Task: estimate the r2SCAN0 result for rocksalt TmTe (valence includes 4f, using the r²SCAN+U crystal structure).
Answer: calculated band gap 1.19 eV
Experiment gives it a band gap of 0.3 eV (4f-5d gap).

Task: estimate the B3LYP result for AlAs.
Answer: calculated band gap 2.79 eV
Experimentally, it has a band gap of 2.16 eV (cubic, indirect).

Task: estimate the PBE0 result for huebnerite MnWO4.
Answer: calculated band gap 4.29 eV

Task: estimate the HSE06 result for chalcopyrite CuInS<sub>2</sub>.
Answer: calculated band gap 1.29 eV
In the lab, it shows a band gap of 1.53 eV (chalcopyrite, single crystal, 300 K, spectroscopic ellipsometry).

Task: estimate the CAM-B3LYP result for Cs2CuNbSe4 (Fddd) (on the r2SCAN+rVV10 structure).
Answer: calculated band gap 5.25 eV

Task: estimate the LAK result for wurtzstannite Cu<sub>2</sub>CdGeS<sub>4</sub> (geometry: r2SCAN).
Answer: calculated band gap 1.06 eV
When it is measured, the band gap is 2.05 eV (orthorhombic).

Task: estimate the HISS result for YPtSb (F-43m) (on the r2SCAN structure).
Answer: calculated band gap 0.90 eV
Experiment gives it a band gap of 0.16 eV (high-temperature resistivity).

Task: estimate the r2SCAN+rVV10 result for Tl<sub>6</sub>SI<sub>4</sub> (#128).
Answer: calculated band gap 1.75 eV
In the lab, it shows a band gap of 2.04 eV (direct).

Task: estimate the PBE0 result for Ca(OH)2 (P-3m1).
Answer: calculated band gap 6.64 eV

Task: estimate the G0W0 from HSE06 result for anti-La2O3-type Mg<sub>3</sub>Sb<sub>2</sub> (r2SCAN+rVV10 optimized structure).
Answer: calculated band gap 0.97 eV
Experimentally, it has a band gap of 0.82 eV (α, 298 K).

Task: estimate the HSEsol result for pyrochlore Y<sub>2</sub>Ti<sub>2</sub>O<sub>7</sub>.
Answer: calculated band gap 4.57 eV

Q: What does r2SCANh give for bixbyite-type Tm<sub>2</sub>S<sub>3</sub> (remark: 4f levels left out)?
A: The calculated band gap is 3.22 eV.
Measurements on Tm2S3 (cubic) find a band gap of 2.43 eV.

Q: What does HSE06+D3 give for triclinic ZnMoO<sub>4</sub> (remark: D3 may have made this false)?
A: The calculated band gap is 5.29 eV.
As measured, it has an optical gap of 3.96 eV (roughly, as the cut-off of a 2 mm thickness, at an unstated temperature, by optical transmission, on a single crystal).

Task: estimate the OFR2 result for chalcopyrite CuGaS<sub>2</sub> (#122).
Answer: calculated band gap 0.95 eV
In experiments on it, the band gap is 2.43 eV (chalcopyrite, 300 K).

Task: estimate the rev-vdW-DF2 result for Gd(NO<sub>3</sub>)(OH)<sub>2</sub> (#4).
Answer: calculated band gap 3.33 eV

Q: What does r2SCAN0 give for HgSO<sub>4</sub> (#31)?
A: The calculated band gap is 4.42 eV.
Experiment gives HgSO4 (Pmn21) a band gap of 4.13 eV (298 K, UV-Vis-NIR transmittance).

Q: What does LDA give for layered perovskite Sr<sub>2</sub>RuO<sub>4</sub> (#139)?
A: The calculated band gap is 0.00 eV.

Q: What does r2SCAN0 give for Cs<sub>5</sub>P<sub>5</sub>Se<sub>12</sub> (#81) (r2SCAN+rVV10 optimized structure)?
A: The calculated band gap is 3.03 eV.
Experimentally, it has an optical gap of 2.17 eV (approximate absorption edge).

Task: estimate the DD-r2SCANH with spin-orbit coupling result for seligmannite PbCuAsS<sub>3</sub> (geometry: r2SCAN).
Answer: calculated band gap 1.29 eV
Experimentally, it has a band gap of 1.31 eV (orthorhombic).

Task: estimate the BEEF-vdW result for AlCl3 (C2/m, #12).
Answer: calculated band gap 5.31 eV

Task: estimate the an optimally tuned hybrid with spin-orbit coupling result for RuSe2 (Pa-3) (on the r2SCAN structure).
Answer: calculated band gap 0.68 eV
As measured, RuSe2 (Pa-3) has a band gap of 0.9 eV.

Task: estimate the r2SCAN0 result for omeiite (OsAs<sub>2</sub>) (#58) (geometry: r2SCAN).
Answer: calculated band gap 2.07 eV
Experiment gives it an optical gap of 0.9 eV (298 K, diffuse reflectance).

Task: estimate the DD-r2SCANH with spin-orbit coupling result for beta-LiGaO<sub>2</sub> (geometry: r2SCAN).
Answer: calculated band gap 6.84 eV
As measured, it has an optical gap of 5.6 eV (at an unstated temperature, on a sample made by ion exchange).

Q: What does r2SCANh give for orthorhombic Ag<sub>8</sub>GeS<sub>6</sub>?
A: The calculated band gap is 1.54 eV.
Measurements on it find a band gap of 1.39 eV (single crystal, photocurrent quantum yield spectra).